Calculated properties

| Crystal | Space group | Case | lab value | Functional | Remark | Result |
|---|---|---|---|---|---|---|
| Bi2InS4Cl | C2/m | - | - | vdW-DF3-opt2 | - | formation energy -0.64 eV/atom |
| Ba2LaNbO6 | P21/c | - | Ba2LaNbO6 (C2/m): volume 15.61 Å³/atom (300 K, diffraction) | r²SCAN | - | volume 16.2 Å³/atom |
| K6CuAsO2 | C2/m, No. 12 | - | - | r²SCAN+rVV10 | - | volume 25.7 Å³/atom |
| BaIr2B2 (001) surface | I4/mmm, No. 139 | - | - | r²SCAN | - | work function 2.16 eV |
| CsNb2S4 | P-6m2, No. 187 | - | - | r²SCAN | - | density 4.27 g/cm³; energy above competing phases 12 meV/atom; cohesive energy 5.07 eV/atom; states at Fermi level 0.26 per eV per atom |
| BaBr2·2H2O | P4/nmm | - | - | DD-r²SCANH with spin-orbit coupling | - | calculated band gap 6.64 eV |
| BaZnBr4 | Pbcn, No. 60 | - | - | r²SCAN+rVV10 | - | formation energy -1.77 eV/atom |
| half-Heusler ZrPdBi | - | - | - | r²SCAN+rVV10 | - | density 9.90 g/cm³; energy above competing phases 141 meV/atom; cohesive energy 4.78 eV/atom; states at Fermi level 0.70 per eV per atom |
| Ca5Au4 (001) surface | P21/c, No. 14 | - | - | PBE | - | surface energy 0.62 J/m2 |
| MgIn2O2Cl4 | C2/m, No. 12 | gap: HSE06, wavelength: 589, thickness: 500 | - | r²SCAN with independent particles and HSE06's gap, where absorption reaches 1 per μm | by direct transitions alone, 0.16 eV above the indirect gap | photon energy at which absorption reaches 1 per μm 4.83 eV |
| Ce-doped {Lu9Y3}[Sc8](Al12)O48 | - | - | - | VASP (LDA) | - | emission energy 2.564 eV; vibrational width at 300 K 226 meV |
| Li2PtSi3 | P63/mmc | - | - | r²SCAN | - | volume 14.4 Å³/atom |